RPBE run on TaWC2 (space group P4/mmm), +0.75% biaxial strain in the (001) plane finished: calculated bandgap energy = 0.00 eV
HSE06@PBE run on Ge4SSe2Te (space group Pm), +0.5% uniaxial strain along [010] finished: calculated bandgap energy = 0.88 eV
DFT (r2SCAN) run on Au2Te2S, 2D sheet finished: calculated bandgap energy = 0.00 eV
HSE03 run on Ba3WO6 (space group R-3) finished: calculated bandgap energy = 4.06 eV
DFT-PBE run on Mg3ZnO4 (space group R3m) finished: calculated bandgap energy = 2.32 eV
DFT-PBE run on InGaAlAs3 (space group P3m1) finished: calculated bandgap energy = 0.23 eV
HSE06@PBE run on TaSbO5 (space group P2/m) finished: calculated bandgap energy = 2.20 eV
GW (G0W0 from PBE) run on PtP2SnSe6 (space group C2) finished: calculated bandgap energy = 1.15 eV
HSE06@PBE run on Pb2SeTe (space group No. 156) finished: calculated bandgap energy = 1.47 eV; vs experiment: PbSe0.5Te0.5 (alloy, Fm-3m): band gap = 0.3 eV (300 K, optical gap)
r²SCAN0 run on yttrium tantalate (space group No. 115), at p = 3 GPa finished: calculated bandgap energy = 4.96 eV; vs experiment: YTaO4 (phase not stated) at ambient pressure: optical gap = 5.0 eV (luminescence excitation spectrum)
LAK run on cubic hafnia finished: calculated bandgap energy = 4.48 eV; vs experiment: HfO2 (phase not stated): band gap = 5.8 eV (approximate)
GW (G0W0 from PBE) run on tausonite (STO) finished: calculated bandgap energy = 3.20 eV; vs experiment: band gap = 3.2 eV (bulk)